According to HSE06@PBE, LiPS3 [C2/m] has a calculated largest energy gap near the Fermi level of 2.871 eV and a calculated ε(lowest unoccupied) − ε(highest occupied) of 2.871 eV.

According to PBE+D3, silicon carbide [R-3m] has a calculated largest energy gap near the Fermi level of 0.433 eV and a calculated ε(lowest unoccupied) − ε(highest occupied) of 0.433 eV. In experiments on SiC (α, P63mc), the band gap is 2.9 eV (indirect, approximate).

According to HSEsol, the As_S defect (site 2 of 2) in 4H-tin disulfide (1 in 16) (remark: doubtful) has a calculated largest energy gap near the Fermi level of 0.452 eV and a net μ_spin per cell of 1 μ_B. Measurements on undoped SnS2 (4-layer polytype, P63mc) find a band gap of 2.22 eV (optical absorption).

At the PBE+D3(BJ) level, the Cr_Mo defect in WMoSe4 [P-6m2] (1 in 4) (remark: doubtful) shows a calculated largest energy gap near the Fermi level of 0.658 eV and a calculated ε(lowest unoccupied) − ε(highest occupied) of 0.658 eV. In the lab, Mo0.5W0.5Se2 (monolayer, P63/mmc) shows an optical gap of 1.57 eV (monolayer, 300 K, photoluminescence).

According to HSE06 hybrid DFT, the neutral V_Se defect in 2H-tungsten diselenide (24-atom cell) has a calculated largest energy gap near the Fermi level of 1.038 eV and a calculated ε(lowest unoccupied) − ε(highest occupied) of 1.038 eV. Experiment gives WSe2 (P63/mmc) a band gap of 1.2 eV (n-type).

According to DFT-LDA, S substituting for N (next to 4 Al) in InGa3Al2N6 [P3m1] (1 in 18) (remark: doubtful) has a calculated largest energy gap near the Fermi level of 0.585 eV.

According to HSE06 hybrid DFT, the neutral Al_Sc defect in Sc3AlN4 [P-43m] (32-atom cell) has a calculated largest energy gap near the Fermi level of 3.702 eV and a calculated ε(lowest unoccupied) − ε(highest occupied) of 3.702 eV.

At the DFT (PBEsol) level, the Sb_Sn defect (next to 5 S and 1 Se) in a sheet of Sn2S3Se (1 in 12) shows a calculated largest energy gap near the Fermi level of 0.474 eV and a calculated ε(lowest unoccupied) − ε(highest occupied) of 0.000 eV.

At the rSCAN level, Ca3AsSb [Pmm2] (under -1% of biaxial strain in the (001) plane (on the ordered crystal's own axes)) shows a calculated largest energy gap near the Fermi level of 0.893 eV and a calculated ε(lowest unoccupied) − ε(highest occupied) of 0.893 eV.

According to DFT (PBE), hexagonal WO3 [P6/mmm] has a calculated largest energy gap near the Fermi level of 0.623 eV and a calculated ε(lowest unoccupied) − ε(highest occupied) of 0.623 eV. Experiment gives WO3 (P6/mmm) a band gap of 2.81 eV (nanostructure, UV-vis diffuse reflectance).

At the rev-vdW-DF2 level, the Sb_Te defect (next to 3 W) in WMoTe4 [P-6m2] (1 in 16) shows a calculated largest energy gap near the Fermi level of 0.576 eV and a calculated ε(lowest unoccupied) − ε(highest occupied) of 0.000 eV.

According to DFT (PBE), the N_O defect (3-fold site) in SrAg4PbO4 [C2] (1 in 12) has a calculated largest energy gap near the Fermi level of 1.237 eV and a calculated ε(lowest unoccupied) − ε(highest occupied) of 0.330 eV.

According to DFT (PBEsol), the Te_I defect in potassium iodide [Immm] (under -2.25% of biaxial strain in the (110) plane, 1 in 16) has a calculated largest energy gap near the Fermi level of 2.955 eV and a calculated ε(lowest unoccupied) − ε(highest occupied) of 0.163 eV. In experiments on undoped KI (rocksalt, Fm-3m), the band gap is 6.2 eV.

At the DFT (PBE) level, Ge7Si3 [R3m] shows a calculated largest energy gap near the Fermi level of 0.386 eV and a calculated ε(lowest unoccupied) − ε(highest occupied) of 0.386 eV.

According to PBE+D3(BJ), the neutral I_Bi defect (3-fold site) in β-bismuth monoiodide (24-atom cell) has a calculated largest energy gap near the Fermi level of 0.392 eV and a calculated ε(lowest unoccupied) − ε(highest occupied) of 0.000 eV. In the lab, BiI (C2/m) shows a band gap of 0.14 eV (ARPES on cleaved).

At the mBJ level, the Cd_Ag defect in KAg2SbS4 [I-42m] (1 in 8) (remark: doubtful: the moment doesn't fit the electron count, so bands are partly filled on this k-mesh) shows a calculated largest energy gap near the Fermi level of 1.192 eV and a calculated ε(lowest unoccupied) − ε(highest occupied) of 0.000 eV.

According to r2SCAN+D3(BJ), Al2SeS [P3m1] has a calculated largest energy gap near the Fermi level of 1.567 eV and a calculated ε(lowest unoccupied) − ε(highest occupied) of 1.567 eV.

According to TPSS, the Sn_Ge defect in Si7Ge [P-43m] (1 in 4) has a calculated largest energy gap near the Fermi level of 0.419 eV and a calculated ε(lowest unoccupied) − ε(highest occupied) of 0.419 eV.

At the DFT (PBEsol) level, a neutral Al-on-Si antisite in Al2SiO5 [Cmcm] (48-atom cell) (remark: doubtful: the moment doesn't fit the electron count, so bands are partly filled on this k-mesh) shows a calculated largest energy gap near the Fermi level of 5.565 eV and a calculated ε(lowest unoccupied) − ε(highest occupied) of 0.000 eV. Measurements on undoped Al2SiO5 (Pnma) find a band gap of 9.1 eV (single crystal, XPS valence edge plus core-level electron energy loss onset).

At the DFT (PBE) level, the C_N defect (site 5 of 8) in YScIn2N4 [Pm] (12.5% C) shows a calculated largest energy gap near the Fermi level of 0.627 eV and a calculated ε(lowest unoccupied) − ε(highest occupied) of 0.000 eV.

According to HSE06 hybrid DFT, Cl substituting for S (site 3 of 3) in Al2S3 [Cc] (1 in 18) has a calculated largest energy gap near the Fermi level of 1.875 eV, a calculated ε(lowest unoccupied) − ε(highest occupied) of 1.000 eV, a net μ_spin per cell of 1 μ_B and a max. atomic spin moment ms of 0.234 μ_B. In experiments on undoped Al2S3 (α, P61), the band gap is 4.1 eV (300 K).

According to PBE+D3, a neutral Al-on-Mg antisite in MgGaAlO4 [Imma] (28-atom cell) has a calculated largest energy gap near the Fermi level of 3.712 eV and a calculated ε(lowest unoccupied) − ε(highest occupied) of 0.000 eV.

According to PBE+D3, Al substituting for Sn in SnSSe [P21/m] (12.5% Al) has a calculated largest energy gap near the Fermi level of 0.713 eV and a calculated ε(lowest unoccupied) − ε(highest occupied) of 0.000 eV. Experiment gives SnSSe (alloy, P-3m1) a band gap of 1.59 eV (nanostructure, diffuse reflectance).

According to PBE+D3(BJ), W3MoSe6Te2 [P3m1] has a calculated largest energy gap near the Fermi level of 0.597 eV and a calculated ε(lowest unoccupied) − ε(highest occupied) of 0.597 eV.